Simulation summary

* Ba2ZnB6O12 (P-1): r2SCAN mean atomic volume 12 Å³ per atom [expt.: volume 12.31 Å³/atom (diffraction)]
* sodium cobalt chromium sulfide (NaCo3CrS5) (#160): r2SCAN maximum local magnetic moment 2.76 Bohr magnetons, saturation magnetization 0.00 T, energy change from FM to the most stable non-FM ordering -125 meV per magnetic atom
* lithium tetrafluoroborate (Cmcm): r2SCAN+rVV10 frequency of the lowest-lying optic mode at the zone centre 113 1/cm, max. Gamma-point phonon frequency (incl. LO/TO splitting) 1216 1/cm
* wolframite-type indium vanadate: r2SCAN mean atomic volume 11 Å³ per atom [expt.: InVO4 (Cmcm): volume 13.53 Å³/atom (diffraction)]
* europium hafnate (P-4m2): PBEsol non-f band gap (PBEsol, valence from the Hubbard-I limit) 1.7 eV
* Hf<sub>2</sub>VW<sub>3</sub> intermetallic (R-3m): PBE formation energy per atom -0.2 eV/atom
* AlBC (P2<sub>1</sub>/m): PBE formation energy per atom 0.2 eV/atom
* cesium hafnium sulfide (Cs<sub>2</sub>HfS<sub>3</sub>) (Cmcm): r2SCAN magnetization M 0.0 Bohr magnetons per atom
* scandium tungsten oxide (ScWO<sub>4</sub>) (P2<sub>1</sub>): r2SCAN+U degree of spin polarisation of a current flowing in the best direction 0.0 %, maximal altermagnetic spin-splitting energy 0.00 eV, mean altermagnetic band splitting 0.000 eV, energy by which the lowest altermagnetic ordering is favored over its best non-AM competitor -33.6 meV per magnetic atom
* SrInI3 (Cmcm): r2SCAN+rVV10 ρ<sub>calc</sub> 4.62 g/cm^3, energy above the convex hull of competing phases 24 meV atom⁻¹, cohesive energy per atom 3.14 eV/atom
* rubidium scandium chloride (RbScCl<sub>3</sub>) (Imma): r2SCAN+rVV10 maximum local magnetic moment 0.62 Bohr magnetons, saturation magnetization 0.09 T, absolute value of the spin polarization at E<sub>F</sub> 99 %, energy change from FM to the most stable non-FM ordering 4 meV per magnetic atom
* thallium silver selenide (TlAgSe) (Pnma): HSE06 theoretical minimum vertical gap between the valence and conduction bands 1.20 eV, theoretical band gap in the presence of spin-orbit coupling 0.94 eV
* Tl2ReBr6 (Fm-3m): r2SCAN ρ<sub>calc</sub> 6.36 g/cm^3, energy above the convex hull of competing phases -69 meV atom⁻¹, cohesive energy per atom 2.94 eV/atom
* double perovskite LiBa<sub>2</sub>IO<sub>6</sub>: r2SCAN theoretical energy gap 3.1 eV
* cesium silver gallium bromide (Cs<sub>2</sub>AgGaBr<sub>6</sub>) (P-3m1): HSEsol mean atomic volume 33 Å³ per atom
* rubidium potassium rhodium fluoride (Rb<sub>2</sub>KRhF<sub>6</sub>) (Fm-3m): PBE formation energy per atom -2.4 eV/atom
* lead sulfide (Cmcm): r2SCANh theoretical energy gap 1.8 eV [expt.: PbS (NaCl type, Fm-3m): band gap 0.42 eV (300 K, direct)]
* rubidium niobium sulfide (RbNbS<sub>2</sub>) (P6<sub>3</sub>/mmc): HSE06 theoretical minimum vertical gap between the valence and conduction bands 1.52 eV
* InSb<sub>2</sub>S<sub>4</sub>Cl (C2/m): r2SCAN+rVV10 theoretical energy gap 1.8 eV [expt.: band gap 1.8 eV (UV-vis diffuse reflectance)]
* strontium indium fluoride (Sr<sub>2</sub>InF<sub>7</sub>) (Aem2): r2SCAN formation energy per atom -3.7 eV/atom
* LiPbOBr (Pnma): r2SCAN formation energy per atom -1.5 eV/atom
* UGa<sub>2</sub>Al intermetallic (P4/mmm): r2SCAN mean atomic volume 19 Å³ per atom
* cesium manganese iodide (Cs<sub>2</sub>MnI<sub>4</sub>) (P2<sub>1</sub>/m): r2SCAN+rVV10 formation energy per atom -1.4 eV/atom
* strontium bismuth tin iodide (Sr<sub>2</sub>Bi<sub>2</sub>Sn<sub>3</sub>I<sub>10</sub>) (R-3m): HSE06 theoretical energy gap 0.5 eV